DFT results

Task: estimate the optB88-vdW result for tetragonal Sr6SnPbO2 in P4/mmm (P4/mmm ordering, 67% unlike pairs) (remark: doubtful: it includes the strain energy of another functional's geometry).
Answer: E − E(Fm-3m ordering) -0.148 meV/atom

Task: estimate the DFT (PBE) result for orthorhombic PdNiGe2 in Pmn2_1 (biaxial ε_∥ = +2.4%, (001) plane).
Answer: distance from Pd to its farthest first-shell neighbor 3.024 Å and (001) out-of-plane strain -2.765 %

Q: What does DFT-LDA give for tetragonal TiVO4 in P-42_1m (biaxial ε_∥ = +1.5%, (001) plane)?
A: The density of states within about 0.4 eV of the Fermi energy is 0.437 states/eV per atom, the spin polarisation near the Fermi level is 61.77 % and the largest on-site spin moment is 0.759 Bohr magnetons.

As measured, NbN (hexagonal epsilon, P63/mmc) has a shear modulus of 201 GPa (ceramic, 300 K, ultrasonic measurements). As measured, NbN (phase not stated) has a Young's modulus of 493 GPa.
Q: What does r2SCAN meta-GGA give for WC-type NbN in P-6m2?
A: The density of states within about 0.2 eV of the Fermi energy is 0.084 states/eV per atom, the arithmetic mean of the Voigt and Reuss shear moduli is 227.3 GPa, the Hill Young's modulus E_H is 555.1 GPa, the elastic stiffness constant C11 is 602.4 GPa, the elastic stiffness constant C12 is 214.4 GPa and the elastic stiffness constant C13 is 138.0 GPa.